wolframite-type InVO4 (P2/c), Fe substituting for V, 1 in 4 by HSE → calculated maximum gap around the Fermi energy 2.470 eV, calculated highest occupied to lowest unoccupied eigenvalue gap 2.470 eV, cell spin magnetic moment 3 μB, largest local spin magnetic moment μ$_{spin}$ 2.585 μB
AlIn$_6$PAs$_6$ (Imm2) by HSE → calculated maximum gap around the Fermi energy 0.692 eV, calculated highest occupied to lowest unoccupied eigenvalue gap 0.692 eV
VYO$_4$ (I4$_1$/amd) by r²SCAN+rVV10 → calculated maximum gap around the Fermi energy 3.327 eV, calculated highest occupied to lowest unoccupied eigenvalue gap 3.327 eV; vs experiment: band gap = 3.8 eV
Bi2Si3O9 (P63/m), Se substituting for Bi, 1 in 4 by PBE0 → calculated maximum gap around the Fermi energy 3.237 eV, cell spin magnetic moment 1 μB, largest local spin magnetic moment μ$_{spin}$ 0.475 μB
ordered Cd$_{0.25}$Zn$_{0.75}$S (P$\bar{4}$m2), As-on-S substitution (As$_{S}$) (next to 2 Cd and 2 Zn), 12.5% As by r²SCAN0 (remark: doubtful) → calculated maximum gap around the Fermi energy 2.080 eV, cell spin magnetic moment 0.333 μB, largest local spin magnetic moment μ$_{spin}$ 0.113 μB; vs experiment: Cd0.25Zn0.75S (alloy, P63mc): band gap = 3.2 eV (film, optical absorption)
Ga2B3N5 (Cm), Al substituting for Ga (site 1 of 2), 1 in 6 by evGW0@PBEsol → calculated maximum gap around the Fermi energy 4.180 eV, calculated highest occupied to lowest unoccupied eigenvalue gap 4.180 eV
Zn$_2$Mg$_2$CsAs$_3$ (P$\bar{4}$m2), neutral Mg vacancy (V$_{Mg}$), 32-atom cell by HSE → calculated maximum gap around the Fermi energy 1.367 eV, calculated highest occupied to lowest unoccupied eigenvalue gap 0.000 eV
SeS (P1), Sb substituting for Se (site 1 of 3), 1 in 12 by HSE06+D3(BJ) (remark: doubtful: a missing or small moment may come from starting with too little spin, or none) → calculated maximum gap around the Fermi energy 1.362 eV, calculated highest occupied to lowest unoccupied eigenvalue gap 0.000 eV, cell spin magnetic moment 0.000 μB, largest local spin magnetic moment μ$_{spin}$ 0.000 μB
Bi3O4Br (P4/mmm) by evGW@r²SCAN → calculated maximum gap around the Fermi energy 1.660 eV, calculated highest occupied to lowest unoccupied eigenvalue gap 1.660 eV
MoW$_2$S$_5$Te (P3m1) by DFT-LDA → calculated maximum gap around the Fermi energy 0.299 eV, calculated highest occupied to lowest unoccupied eigenvalue gap 0.299 eV
In4Al2P5Sb (P1) by LAK → calculated maximum gap around the Fermi energy 1.415 eV, calculated highest occupied to lowest unoccupied eigenvalue gap 1.415 eV
CdHg2STe2 (Imm2) by HSE → calculated maximum gap around the Fermi energy 0.288 eV, calculated highest occupied to lowest unoccupied eigenvalue gap 0.288 eV